First-principles data

| crystal | symmetry | system | functional | result | measured |
|---|---|---|---|---|---|
| monoclinic CoPd3Bi8 | P2/m, #10 | - | r2SCAN | plasma energy in r2SCAN 4.21 eV; resistivity at 300 K of a square wire 8 nm wide in r2SCAN 35.1 μΩ cm; phonon-limited resistivity at 77 K by Ziman's formula in r2SCAN 5.64 μΩ cm; Drude lifetime of the electrons at 300 K in r2SCAN 10.4 fs; rise of the phonon-limited resistivity with temperature at 300 K in r2SCAN 0.344 % per K; ratio of the highest to the lowest resistivity by direction in r2SCAN 2.03 | - |
| CuBSeS | Cc | - | a fit to the RPA's screening (on r2SCAN's bands) | inverse range of the screening 1.35 Å⁻¹ | - |
| cubic Mg2Ge | - | (110) face | r2SCAN | surface energy 0.84 J/m2 | - |
| orthorhombic ScNiB2 | Pnma, #62 | - | r2SCAN | bulk modulus 194 GPa | - |
| trigonal Y2ScN3 | P-3m1, #164 | - | B3LYP | energy of formation -1.91 eV/atom | - |
| orthorhombic Mg2GeO4 | Pnma, #62 | - | r2SCAN | volume 10.9 Å³/atom | Mg2GeO4 (Fd-3m): volume 10.01 Å³/atom (diffraction) |
| InZr3N2 | P63/mmc | - | r2SCAN | lowest plasma frequency of any direction 2.48 eV; highest plasma frequency of any direction 2.76 eV; plasma frequency along a 2.76 eV; plasma frequency along b 2.76 eV; plasma frequency along c 2.48 eV; root-mean-square Fermi velocity 2.96 10⁵ m/s | - |
| tetragonal Pb3GeTe4 | P4/mmm, #123 | - | r2SCAN+rVV10 | net moment 0.00 μB/atom | - |
| MgInF5 | C2/c | (11-2) surface | r2SCAN | surface energy 0.49 J/m2 | - |
| rhombohedral CdInPS | R3m, #160 | (11-20) face | r2SCAN+rVV10 | surface energy 0.71 J/m2 | - |
| monoclinic Ag2InGaO4 | C2/m, #12 | - | QSGW with the vertex | band gap by QSGW with the vertex 2.51 eV; least direct gap by QSGW with the vertex 2.90 eV | - |
| orthorhombic Sm2TlTe | Cmcm, #63 | - | HSE06 | volume 30.1 Å³/atom | - |